DFT results

crystal & expt. & method & ΔE$_{f}$ [eV per atom] \\
\hline
cubic sodium monosulfide & formation enthalpy -365 kJ/mol (298 K, thermochemical tables) & r²SCAN+D3 & -1.31 \\
rock-salt lanthanum monophosphide & formation enthalpy -72.2 kcal/mol (NaCl type) & RPBE & -1.59 \\